We ran DFT (PBEsol) on cubic NiCu$_{2}$ (Fm-3m) (remark: doubtful) and found that its bulk elastic modulus is 136 GPa.
When cubic Cs$_{2}$IBr (Fm-3m) is calculated with SevenNet-l3i5 (machine-learned potential), the mean atomic volume is 46.5 Å3/atom.
When tetragonal SrCaPbTiO$_{6}$ (I-4) (-0.75% biaxial strain in the (001) plane) is calculated with DFT (PBEsol), the electron effective mass is 0.42 m_e.
When orthorhombic YSc$_{4}$N$_{5}$ (Immm) is calculated with DFT (r2SCAN), the longest N–X distance (X = first-shell neighbor) is 2.374 Å.
When tetragonal WRu (P4/mmm) is calculated with PET-MAD-S 1.6 (machine-learned potential), the formation energy is 0.05 eV atom⁻¹.
We ran DFT (PBE) on orthorhombic MoTaN$_{2}$ (Pnnm) and found that its near-Fermi-level density of states (DOS, window half-width ≈ 0.2 eV) is 0.461 states/eV per atom.
When NbZrO4 (P-4m2) is calculated with MACE-MPA-0 (machine-learned potential), the mean atomic volume is 11.3 Å3/atom.
We ran PET-MAD-S 1.6 (machine-learned potential) on monoclinic ZrTiO$_{4}$ (Cm) (+2.4% biaxial strain in the (010) plane) and found that its strain energy per atom is 12.90 meV/atom and its average in-plane stress (tensile positive) is 6.124 GPa.
We ran DFT-LDA on trigonal Sb$_{8}$Se$_{3}$Te (P3m1) (remark: doubtful) and found that its near-Fermi-level density of states (DOS, window half-width ≈ 0.4 eV) is 0.450 states/eV per atom.
When cubic Cu$_{2}$O (Pn-3m) (+2.4% biaxial strain in the (001) plane) is calculated with DFT-LDA, the calculated lowest direct bandgap is 0.476 eV. Experiment gives unstrained Cu2O (Pn-3m) a band gap of 2.02 eV.
We ran r²SCAN+rVV10 on tetragonal MgSnS$_{2}$ (P4/nmm) (at 2 GPa) and found that its hole conductivity effective mass (directional harmonic mean) is 0.926 m_e.
When cinnabar-type CdTe (on the lattice of HgTe) is calculated with DFT (PBE) (remark: doubtful), the second-order elastic constant C$_{44}$ is 15.68 GPa, the Poisson's ratio (Voigt–Reuss–Hill average) is 0.299, the isotropic aggregate V$_{P}$ is 2.961 km/s, the polycrystalline transverse sound velocity is 1.587 km/s and the Debye temperature Θ$_{D}$ from the average sound velocity is 163.2 K. Experiment gives unstrained CdTe (F-43m) a Poisson's ratio of 0.4. Experiment gives unstrained CdTe (sphalerite, F-43m) a Debye temperature of 164 K (0 K). Experiment gives unstrained CdTe (zincblende, F-43m) a longitudinal speed of sound of 3.35 km/s and a transverse speed of sound of 1.7 km/s (300 K).
When monoclinic MgZnCr$_{2}$O$_{8}$ (P2) is calculated with DFT (PBE), the mean atomic volume is 10.4 Å3/atom.
When HgZn4S5 (R3m) (+1% uniaxial strain along [1-100]) is calculated with DFT (PBEsol), the strain energy per atom is 0.435 meV/atom and the stress along the uniaxial loading direction (positive for tension) is 0.785 GPa.
When monoclinic SrAg$_{4}$CdO$_{4}$ (C2) is calculated with MACE-MPA-0 (machine-learned potential), the formation energy is -0.88 eV atom⁻¹.
When orthorhombic Sn$_{2}$PbSi (Pmm2) (on the lattice of Sn2GeSi) is calculated with optB88-vdW (remark: doubtful), the near-Fermi-level density of states (DOS, window half-width ≈ 0.2 eV) is 0.041 states/eV per atom.
When cubic NiSb (F-43m) is calculated with TPSS, the near-Fermi-level density of states (DOS, window half-width ≈ 0.2 eV) is 0.816 states/eV per atom, the average Fermi velocity is 6.982 10⁵ m/s and the total-energy difference E − E_P63/mmc is 572.0 meV/atom.
We ran PBEsol+D3(BJ) on Sn2S3Se (P3m1) (+0.5% biaxial strain in the (0001) plane) and found that its strain energy per atom is 0.404 meV/atom and its average in-plane stress (tensile positive) is 0.728 GPa.
We ran MACE-MPA-0 (machine-learned potential) on hexagonal CdCo$_{6}$Ge$_{6}$ (P6/mmm) and found that its polycrystalline shear modulus in the Voigt-Reuss-Hill approximation is 58.32 GPa, its modulus of elasticity (Hill average) is 155.8 GPa, its second-order elastic constant C$_{11}$ is 250.0 GPa, its second-order elastic constant C$_{12}$ is 116.2 GPa, its second-order elastic constant C$_{13}$ is 87.12 GPa and its second-order elastic constant C$_{33}$ is 351.6 GPa.
We ran SCAN on GaPb3 (P63/mmc) and found that its mean atomic volume is 28.1 Å3/atom.
When hexagonal Pt$_{7}$Si$_{4}$ (P-6m2) is calculated with MACE-MPA-0 (machine-learned potential), the mean atomic volume is 16.0 Å3/atom.
When tetragonal RhPtAl$_{2}$ (P4/mmm) is calculated with DFT (PBEsol), the near-Fermi-level density of states (DOS, window half-width ≈ 0.2 eV) is 0.397 states/eV per atom and the average Fermi velocity is 6.242 10⁵ m/s.
When orthorhombic Ba$_{2}$YInSe$_{5}$ (Cmc2$_{1}$) (+1.5% biaxial strain in the (001) plane) is calculated with PET-OMat-S (machine-learned potential), the mean atomic volume is 31.5 Å3/atom. Experimentally, unstrained Ba2YInSe5 (Cmc21) has a volume of 29.37 Å³/atom (153 K, diffraction).
When a sheet of GaP is calculated with DFT (PBE) (remark: without LO-TO splitting), the highest Γ-point phonon frequency is 426 cm⁻¹.